Simulation summary

* γ-Li3PO4: r²SCAN+D3(BJ)-ATM mean atomic volume 9.6 A^3/atom [measured: volume 9.85 Å³/atom (diffraction)]
* Ti3TaRu3Co (No. 99): r2SCAN meta-GGA mean atomic volume 14.5 A^3/atom
* Ti6Co5Ir (No. 71), ε_[010] = +2%, uniaxial: r2SCAN meta-GGA mean atomic volume 13.8 A^3/atom
* C22H14N2 (No. 14), at 4.5 GPa: r²SCAN+D3(BJ)-ATM mean atomic volume 7.7 A^3/atom [measured: C22H14N2 (P21/c) at ambient pressure: volume 9.59 Å³/atom (293 K, diffraction)]
* CdPt5Pd2 (No. 139): LDA+SOC mean atomic volume 14.9 A^3/atom
* ZnCu3O4 (Pm-3n): DFT (PBEsol) mean atomic volume 10.0 A^3/atom
* Ti2Rh (No. 139), ε_[001] = -1.5%, uniaxial: HSE06 hybrid DFT mean atomic volume 14.9 A^3/atom
* ordered Hf0.5Ti0.5Ir2Zn (No. 119), -0.8% isotropic strain within the (001) plane: PET-OMat-S (machine-learned potential) mean atomic volume 15.1 A^3/atom
* LiCrSe2 (P-3m1): PET-OMat-S (machine-learned potential) mean atomic volume 18.5 A^3/atom
* ScCo2TaO6 (No. 146): HSE06 hybrid DFT (remark: doubtful: the cells may be in different spin or electronic states, so their differences needn't come from the stated change) mean atomic volume 10.5 A^3/atom
* Pt5Ag3 (R-3m): DFT (PBEsol) mean atomic volume 15.4 A^3/atom
* MnAg3 (No. 129): DFT (PBEsol) mean atomic volume 15.8 A^3/atom
* Fe6Cu3PdRu2 (No. 123): DFT (PBEsol) mean atomic volume 11.9 A^3/atom
* Ba2NiSi3 (P-62m): DFT (PBEsol) mean atomic volume 23.4 A^3/atom
* TiSe3 (No. 63), +1.2% isotropic strain within the (010) plane: rev-vdW-DF2 mean atomic volume 22.0 A^3/atom
* La2SeO5 (No. 39): MACE-MPA-0+D3(BJ) (machine-learned potential) mean atomic volume 16.5 A^3/atom
* CO2 (No. 60): DFT-LDA mean atomic volume 12.5 A^3/atom [measured: CO2 (Pa-3): volume 14.82 Å³/atom (150 K, diffraction)]
* LaLiCdAs2 (No. 156), +0.75% isotropic strain within the (0001) plane: r2SCAN meta-GGA mean atomic volume 24.3 A^3/atom
* Ba3ZrTi2O9 (Amm2), at 6 GPa: DFT (PBEsol) mean atomic volume 12.8 A^3/atom
* TaVSe4 (P2/m): r²SCAN+D3(BJ) mean atomic volume 21.7 A^3/atom
* HgTe (Pnma): HSE06+D3(BJ) mean atomic volume 31.1 A^3/atom [measured: HgTe (F-43m): volume 33.85 Å³/atom (diffraction)]
* V2CSb (No. 194): HISS mean atomic volume 13.3 A^3/atom
* Ag2HgSiS3Te (No. 8), +2% isotropic strain within the (010) plane: r2SCAN meta-GGA mean atomic volume 24.7 A^3/atom
* C15H10O2 (No. 2), at 1 GPa: rVV10 mean atomic volume 8.8 A^3/atom [measured: C15H10O2 (P-1) at ambient pressure: volume 9.78 Å³/atom (296 K, diffraction)]
* rutile-type PdF2, input structure in space group 58, Pnnm: DFT-LDA mean atomic volume 12.8 A^3/atom [measured: volume 13.64 Å³/atom (diffraction)]
* Ru3Ni (No. 25), -1.5% isotropic strain within the (001) plane: DFT (PBEsol) mean atomic volume 12.5 A^3/atom
* Ag7Al (Fmmm): GFN1-xTB (tight binding) mean atomic volume 18.5 A^3/atom
* ferroelectric perovskite CdTiO3 (No. 33): DFT (PBEsol) mean atomic volume 11.0 A^3/atom [measured: volume 11.03 Å³/atom (diffraction)]
* GeAs2Te4 (No. 160), R3m atomic arrangement with 20% mixed pairs: rev-vdW-DF2 mean atomic volume 28.0 A^3/atom
* Ta3Cr2 (No. 139), +1.2% isotropic strain within the (001) plane: PET-OMat-S (machine-learned potential) mean atomic volume 15.7 A^3/atom
* B1 TiC: WC mean atomic volume 9.9 A^3/atom [measured: volume 10.13 Å³/atom (diffraction)]
* LaIrAs (No. 109), ε_[100] = -1.5%, uniaxial: DFT (PBEsol) mean atomic volume 21.5 A^3/atom